When Na₉Sb₂P [C2/m] is calculated with GGA-PBEsol, the lattice parameter a is 8.940 Å, the b lattice parameter is 15.57 Å and the c-axis length is 5.155 Å.
Experimentally, undoped Si3N4 (cubic spinel, Fd-3m) has a band gap of 4.8 eV (powder, soft X-ray absorption and emission spectroscopy). We ran GGA-PBE on a neutral Li interstitial in β-Si3N4 [P63/m] (28-atom cell) and found that its theoretical largest gap near E_F is 4.269 eV and its theoretical highest occupied to lowest unoccupied eigenvalue gap is 0.000 eV.